SrAuGe3 (I4mm); DFT-PBEsol (remark: without LO-TO splitting); highest Γ-point phonon frequency: 212 cm-1
CsK2Au3Bi2 (R-3m); optPBE-vdW (remark: without LO-TO splitting); highest Γ-point phonon frequency: 148 cm-1
ordered W0.5Mo0.5C (Pmm2, No. 25); DFT-PBEsol (remark: without LO-TO splitting); highest Γ-point phonon frequency: 689 cm-1
ordered Sc0.5Ga0.5N (R3m, No. 160); DFT-PBEsol (remark: without LO-TO splitting); highest Γ-point phonon frequency: 688 cm-1
Cd5S2Se3 (R3m), -1% biaxial strain in the (0001) plane; Stillinger-Weber (force field) (remark: without LO-TO splitting); highest Γ-point phonon frequency: 372 cm-1
ordered Ir2Ge0.5Si0.5 (P4/mmm, No. 123), same cell size and shape as Ni4GeSi; DFT-r2SCAN (remark: without LO-TO splitting); highest Γ-point phonon frequency: 552 cm-1
Al6TaTi (C2/m, No. 12); DFT-PBEsol (remark: without LO-TO splitting); highest Γ-point phonon frequency: 355 cm-1
MnK2Cl4Br2 (I4/mmm, No. 139), +2.4% biaxial strain parallel to (001); MACE-MPA-0 (machine-learned potential) (remark: without LO-TO splitting); highest Γ-point phonon frequency: 318 cm-1
AuNb7 (P4/mmm, No. 123); optPBE-vdW (remark: without LO-TO splitting); highest Γ-point phonon frequency: 233 cm-1
NiAl7 (C2/m); EAM (force field) (remark: without LO-TO splitting); highest Γ-point phonon frequency: 322 cm-1
Hf3Te2 (I4/mmm, No. 139); vdW-DF-C09 (remark: without LO-TO splitting); highest Γ-point phonon frequency: 165 cm-1
rocksalt chromium monocarbide; DFT-PBEsol (remark: without LO-TO splitting); highest Γ-point phonon frequency: 487 cm-1
Al2GaN3 (P4/nmm, No. 129), -1.2% biaxial strain parallel to (110); DFT-PBEsol (remark: without LO-TO splitting); highest Γ-point phonon frequency: 819 cm-1
HgMgNa2F6 (R3, No. 146); PET-MAD-S 1.6 (machine-learned potential) (remark: without LO-TO splitting); highest Γ-point phonon frequency: 470 cm-1
SnIrBaO6 (P312, No. 149), same cell size and shape as BaIrGeO6; DFT-PBEsol (remark: without LO-TO splitting); highest Γ-point phonon frequency: 721 cm-1
Ag2CaGeS4 (I222, No. 23); PET-OMat-S (machine-learned potential) (remark: without LO-TO splitting); highest Γ-point phonon frequency: 360 cm-1
Sb4Te4I3Cl (Cm); rVV10 (remark: without LO-TO splitting); highest Γ-point phonon frequency: 180 cm-1
Pt6SrB2 (P6/mmm, No. 191); DFT-PBEsol (remark: without LO-TO splitting); highest Γ-point phonon frequency: 647 cm-1
KHClI (Pm); DFT-r2SCAN (remark: without LO-TO splitting); highest Γ-point phonon frequency: 2061 cm-1
ZnSe (zinc(II) selenide); PET-OMAD-S (machine-learned potential) (remark: without LO-TO splitting); highest Γ-point phonon frequency: 208 cm-1 [lab value: highest zone-centre phonon 205 cm⁻¹ (zinc blende, powder, 300 K, Raman scattering)]
Cu2RhPt (Cmmm, No. 65); HISS (remark: without LO-TO splitting); highest Γ-point phonon frequency: 248 cm-1
SrCdO2 (P3121); DFT-r2SCAN (remark: without LO-TO splitting); highest Γ-point phonon frequency: 538 cm-1
RbMgBi (P4/nmm), -2.25% biaxial strain in the (110) plane, other dimensions held; B1WC (remark: without LO-TO splitting); highest Γ-point phonon frequency: 256 cm-1
AlNiRuTi (F-43m, No. 216); DFT-PBEsol (remark: without LO-TO splitting); highest Γ-point phonon frequency: 327 cm-1